How well do first-principles methods describe NbFeB (P-62m)?

Lattice constant a. Calculations give 5.978 Å with DFT-PBE and 5.92 Å with DFT-PBEsol. In the lab it is 6.015 Å (ZrNiAl type (ordered Fe2P), X-ray diffraction).

Lattice constant c. Calculations give 3.174 Å with DFT-PBEsol and 3.196 Å with DFT-PBE. Experiment gives 3.222 Å (ZrNiAl type (ordered Fe2P), X-ray diffraction).

Volume. Calculations give 11.12 Å³/atom with DFT (r2SCAN), 11.14 Å³/atom with PET-OMat-S (machine-learned potential), 10.73 Å³/atom with DFT-PBEsol, 10.99 Å³/atom with DFT-PBE, 10.94 Å³/atom with MACE-MPA-0 (machine-learned potential), 10.52 Å³/atom with DFT (LDA), 11.06 Å³/atom with the RPA on the volume (on r2SCAN's orbitals) and 11.05 Å³/atom with r2SCAN+rVV10. In the lab it is 11.22 Å³/atom (diffraction).